AlInO₃ in R3m, ε_[0001] = +0.8%, uniaxial | HSE06@PBE | computed band gap 3.61 eV
Ga2Se3 in P6122, at 6 GPa | GGA-PBEsol | computed band gap 1.06 eV; vs experimental value: Ga2Se3 (β, Cc) at ambient pressure: band gap 1.96 eV (300 K, indirect, electroabsorption)
ordered Ga₀.₅Al₀.₅As in R3m, in the GaAlP₂ lattice | PBE+rVV10L | computed band gap 1.17 eV
Ga₃In₄As₇ in R3m | vdW-DF-C09 | computed band gap 0.00 eV
hexagonal ZnSe | PBE0@PBE | computed band gap 2.89 eV; vs experimental value: band gap 2.8 eV (wurtzite)
MnIr in Cmmm | r2SCAN+rVV10 (remark: not the ground state) | computed band gap 0.00 eV
cubic SrTiO3 in Pm-3m, on the lattice of BaTiO3 | GW (G0W0@PBEsol) | computed band gap 3.16 eV; vs experimental value: unstrained SrTiO3 (Pm-3m): band gap 3.2 eV (powder, photoelectrochemical photocurrent spectrum)
CoHfSi in F4̄3m, (110) biaxial strain, ε = -1.5% | GGA-PBEsol | computed band gap 0.00 eV
ordered W₀.₂₅Mo₀.₇₅S₂ in Imm2 | TPSS | computed band gap 0.92 eV
Ta₄HfC₅ in Immm, ε_[001] = +1%, uniaxial | r²SCAN | computed band gap 0.00 eV
ordered InSe₀.₅S₀.₅ in R3m, +3.38% [11̄00]/[0001] shear strain | HSE06@PBE | computed band gap 0.92 eV
PdCoFe₂ in P4/mmm, ε_biax = -4.5% in the (001) plane, all other strains zero | GGA-PBEsol | computed band gap 0.00 eV
ordered Sn₀.₅Si₀.₅O₂ in Cmmm, at p = 8 GPa | HSE | computed band gap 4.08 eV
AlIn₂P₂As in Imm2, ε_[010] = -3%, uniaxial | HSE06@PBE | computed band gap 1.72 eV
TiWSi₂ in Pmc2₁, ε_[010] = -0.75%, uniaxial | GGA-PBEsol | computed band gap 0.00 eV
AlGaNAs in P3m1 | HSE | computed band gap 0.00 eV
CuInO2 in P3m1, -2.25% biaxial strain in the (0001) plane | GGA-PBE | computed band gap 0.00 eV
OsMnVZr in F4̄3m | PBE+rVV10L | computed band gap 0.00 eV
Sn₂La₃Ca₃ in Pmmm, ε_biax = -4.5% in the (001) plane, all other strains zero | optB88-vdW | computed band gap 0.00 eV
Cs2RbBiF6 in Fm-3m | PBE0@PBE | computed band gap 6.88 eV
PX-phase TiPbO₃, (110) biaxial strain, ε = -1.5% | GGA-PBE | computed band gap 2.49 eV
WMo3Te8 in Imm2 | rev-vdW-DF2 | computed band gap 0.73 eV
MgCd2S3 in Imm2 | PBE0@PBE | computed band gap 3.45 eV
MgGeFe₄O₈ in F4̄3m, spin-polarized, FM | HSE | computed band gap 0.00 eV